Simulation summary

The (10-11) facet of SrY<sub>2</sub>Se<sub>3</sub> (P-3m1, no. 164) was studied in r2SCAN meta-GGA, where its surface energy σ equals 0.69 J m⁻².

The (100) facet of Ba<sub>3</sub>Rh<sub>4</sub>Zn<sub>4</sub> (I-43m, no. 217) was studied in r2SCAN meta-GGA, where its surface energy σ equals 1.12 J m⁻².

Within r2SCAN meta-GGA, K<sub>6</sub>OI<sub>4</sub> (R-3c, no. 167) is found to have an energy gain upon hole self-trapping of 0.642 eV and a hole polaron level above the VBM of 1.39 eV.

Within HSE06 hybrid DFT, M′-type NdTaO<sub>4</sub> is found to have an average volume per atom of 13.2 Å³ per atom. Measurements on NdTaO4 (C2/c) find a volume of 13.06 Å³/atom (diffraction).

The (11-20) facet of CuPt-ordered Ga<sub>0.5</sub>Al<sub>0.5</sub>As was studied in the study of adsorption in HSE06+D4 (starting from r²SCAN's structures), where its CO adsorption energy (HSE06+D4) equals -0.69 eV, its NH<sub>3</sub> adsorption energy (HSE06+D4) equals -1.74 eV and its HSE06+D4 adsorption energy difference (CO minus NH<sub>3</sub>) equals 1.05 eV.

Within r²SCAN+rVV10, BaAgPb<sub>4</sub> (Cmcm, no. 63) is found to have an average volume per atom of 30.3 Å³ per atom.

Within r2SCAN meta-GGA, Sr2Mg17H (C2) (no spin) is found to have an average volume per atom of 24.4 Å³ per atom.

Within r²SCAN+rVV10, for its lowest face, La<sub>2</sub>Ag<sub>2</sub>Sn<sub>3</sub> (Cmcm, no. 63) is found to have a γ<sub>s</sub> of 0.98 J m⁻² and a work function Φ of 3.86 eV.

Within r²SCAN+rVV10, the (100) surface of Cu2HgSnSe3S (Cm) is found to have a surface energy σ of 0.52 J m⁻².

The (001) facet of ThGeO<sub>4</sub> (I4<sub>1</sub>/a, no. 88) was studied in HSE06, as a correction to r²SCAN+rVV10, where its ionization potential from the HSE06 hybrid functional equals 8.15 eV and its EA (HSE06) equals 2.02 eV.

Within r2SCAN meta-GGA, Ta3AlN (Cmcm) is found to have an average volume per atom of 14.4 Å³ per atom.

Within r2SCAN meta-GGA, Co2VAl (Fm-3m) is found to have a site magnetic moment (max.) of 1.12 Bohr magnetons, a μ<sub>0M</sub> of 0.50 T, an absolute spin polarisation at the Fermi level of 100 % and a min(E<sub>non</sub>-FM) − E<sub>FM</sub> of 106 meV per magnetic atom. When it is measured, the ordered moment is 0.92 μB (for Co) and the saturation moment per atom is 0.46 μB (L2_1).